First-principles data

CuIn₂Mg₃ (No. 123)
functional: PBEsol
resistivity ρ at 300 K: 7 micro-ohm cm

MgCuGe (P4/nmm)
functional: PBEsol
resistivity ρ at 300 K: 9 micro-ohm cm

Cd₂CsHg₂La (No. 164)
functional: r2SCAN
resistivity ρ at 300 K: 60 micro-ohm cm

ThPo (Pm-3m)
functional: r2SCAN
resistivity ρ at 300 K: 10 micro-ohm cm

GeLi₂Zn₂ (No. 141)
functional: PBEsol
resistivity ρ at 300 K: 29 micro-ohm cm

InNbS₂ (No. 187)
functional: PBEsol
resistivity ρ at 300 K: 56 micro-ohm cm

rock-salt TiC (Fm-3m)
functional: PBEsol
resistivity ρ at 300 K: 12 micro-ohm cm
measured: resistivity = 52 μΩ cm

Ce2RuCN2 (Immm)
functional: r2SCAN
resistivity ρ at 300 K: 23 micro-ohm cm

CuGe₂LaNi (No. 119)
functional: PBEsol
resistivity ρ at 300 K: 16 micro-ohm cm

epsilon-titanium hydride
functional: r2SCAN
resistivity ρ at 300 K: 23 micro-ohm cm
measured: TiH2 (Fm-3m): resistivity = 71 μΩ cm (polycrystal, 298 K, AC impedance at 10 Hz)

Ca₂Pd₃Zn (No. 166)
functional: PBEsol
resistivity ρ at 300 K: 10 micro-ohm cm

CoIn₅Y (No. 123)
functional: r2SCAN
resistivity ρ at 300 K: 14 micro-ohm cm

ordered Sr₀.₅Ca₀.₅Cu (No. 187)
functional: r2SCAN
resistivity ρ at 300 K: 12 micro-ohm cm

PbSe₂Ta (No. 187)
functional: PBEsol
resistivity ρ at 300 K: 41 micro-ohm cm

Ga₂LaMg₂ (No. 139)
functional: r2SCAN
resistivity ρ at 300 K: 23 micro-ohm cm

CaLaMg₂ (No. 225)
functional: PBEsol
resistivity ρ at 300 K: 39 micro-ohm cm

Sc2TcAg2 (I4/mmm)
functional: PBEsol
resistivity ρ at 300 K: 23 micro-ohm cm

CuNiSn₂ (No. 164)
functional: PBEsol
resistivity ρ at 300 K: 7 micro-ohm cm

PdCdBi (F-43m)
functional: PBEsol
resistivity ρ at 300 K: 11 micro-ohm cm

CGeV₂ (No. 194)
functional: r2SCAN
resistivity ρ at 300 K: 29 micro-ohm cm
measured: resistivity = 36 μΩ cm (300 K)

AcAlSi₂ (No. 164)
functional: PBEsol
resistivity ρ at 300 K: 26 micro-ohm cm

Cu₂HfP₂ (No. 164)
functional: r2SCAN
resistivity ρ at 300 K: 25 micro-ohm cm

shandite-type Pd₃S₂Tl₂
functional: PBEsol
resistivity ρ at 300 K: 54 micro-ohm cm

H₂LiNi (No. 123)
functional: PBEsol
resistivity ρ at 300 K: 8 micro-ohm cm